Simulation summary

Formula & Symmetry & System & Theory & Volume [Å³ per atom] & experiment \\
\hline
ordered Sn0.5Si0.5O2 & Ima2 & - & PBE & 24 & - \\
cubic perovskite BaZrO3 & - & Pm-3m starting model & PBEsol & 15 & volume = 14.73 Å³/atom (diffraction) \\
CaAg4As2 & R-3m & - & PBE & 20 & - \\
BaTiO3 & Cmcm & at 4 GPa & rigid-ion Morse (force field) & 13 & BaTiO3 (R3m) at ambient pressure: volume = 12.83 Å³/atom (diffraction) \\
FeSn2 & Fmmm & -1% uniaxial deformation along [001] & PBEsol & 18 & unstrained FeSn2 (I4/mcm): volume = 18.97 Å³/atom (diffraction) \\
CsMnSnF7 & Cmcm & - & PBE+U & 16 & - \\
NiCuAl2 & P-6m2 & - & PET-OMat-S (machine-learned potential) & 13 & - \\
ordered CdS0.5Te0.5 & C2/m & - & PBE & 25 & - \\
CaZn2Sb2 & P-3m1 & - & r²SCAN & 26 & volume = 25.50 Å³/atom (diffraction) \\
Na3CuI4 & R-3m & at 2 GPa & MACE-MPA-0 (machine-learned potential) & 29 & - \\
Ca4Bi2O & I4/mmm & - & PBE & 27 & - \\
ordered PdSi0.5Ge0.5 & Pmc2_1 & - & PBEsol & 15 & - \\
TaNbCN & Amm2 & started as Pm & PBEsol & 11 & - \\
Co5Pd & Amm2 & +1.5% biaxial strain parallel to (001) & PET-OMat-S (machine-learned potential) & 12 & - \\
NiPt & P-6m2 & +3.6% uniaxial deformation along [0001] & PBEsol & 13 & - \\
HgTe & F-43m & +1.6% uniaxial strain along [110] & Stillinger-Weber (force field) & 34 & unstrained HgTe (F-43m): volume = 34.01 Å³/atom (diffraction) \\